Computed values

formula & space group & case & method & remark & result & measured \\
\hline
Ti$_2$HfCN$_2$(110) & I4/mmm & t$_{film}$ = 8.9 Å & revPBE & doubtful: it includes the strain energy of another functional's geometry & specific surface energy 1.15 J m⁻² & - \\
wurtzite AlN(11$\bar{2}$0) & P6$_3$mc & t$_{film}$ = 7.8 Å & PET-OMAD-S (machine-learned potential) & - & specific surface energy 2.37 J m⁻² & - \\
BaSnS2 & P21/c & (010) surface, 18.1 Å film & HSE06@PBE & - & valence band maximum below the vacuum level 4.29 eV & - \\
HfZrSi$_2$O$_8$ & I$\bar{4}$m2 & neutral hafnium antisite on the silicon site (HfSi) (site 2 of 2), 36 atoms per supercell & HSE06@PBE & - & computed width of the largest electronic gap close to E$_F$ 6.878 eV; computed E$_{LUMO}$ − E$_{HOMO}$ 6.878 eV & - \\
CoPt$_2$Ni$_2$(010) & Imm2 & t$_{film}$ = 5.4 Å & DFT-PBEsol & - & E$_{vac}$ − E$_F$ 5.23 eV & - \\
Cs$_2$CdClF$_3$ & Immm & - & PBE+D3(BJ) & - & conduction-band effective mass 0.51 m₀ & - \\
Ni3Sn3Bi & Cm & (010) surface, 10.2 Å film & DFT (LDA) & - & computed energy gap 0.00 eV & - \\
GaAl$_3$PSb$_3$ & Cm & - & DFT-PBEsol & - & bulk modulus B 59 GPa & - \\
Ag$_2$AlInTe$_4$ & C2 & - & MS2 & - & conduction-band effective mass 0.10 m₀ & - \\
Na$_2$Ge$_2$Se$_5$ & Cmcm & phosphorus at the selenium position (PSe) (site 2 of 5), site fraction 1/20 & PBE+D3(BJ) & doubtful: it includes the strain energy of another functional's geometry & substitution energy E$_{sub}$ 2.12 eV & - \\
Ag$_3$PtAu$_2$ & C2 & - & PET-OMat-S (machine-learned potential) & - & E$_{form}$ -0.05 eV per atom & - \\
SnPtSeS$_3$ & - & freestanding sheet & DFT-PBEsol & - & valence band maximum below the vacuum level 5.76 eV & - \\
ilmenite-type LiTaO$_3$ & - & neutral lithium self-interstitial (Li$_\text{i}$), 40 atoms per supercell & DFT-PBE & - & computed width of the largest electronic gap close to E$_F$ 4.033 eV; computed E$_{LUMO}$ − E$_{HOMO}$ 0.029 eV & undoped LiTaO3 (R3c): band gap = 4.8 eV (powder, UV-vis diffuse reflectance) \\
Ga$_3$NAs$_2$(100) & Imm2 & t$_{film}$ = 7.6 Å & DFT (LDA) & - & EA 4.23 eV & - \\
cubic ZnS & - & - & DFT-PBEsol & - & a-axis length 5.351 Å; volumetric mass density 4.225 g cm⁻³; mean NN distance 2.317 Å; shortest interatomic distance 2.317 Å & a = 5.43 Å (zinc blende), density = 4.102 g/cm³ (zincblende, 298 K, given as specific gravity) \\
MnBi$_2$Te$_4$ & R$\bar{3}$m & freestanding sheet, 1L & DFT (LDA) & doubtful: it includes the strain energy of another functional's geometry & E$_{form}$ -0.08 eV per atom & - \\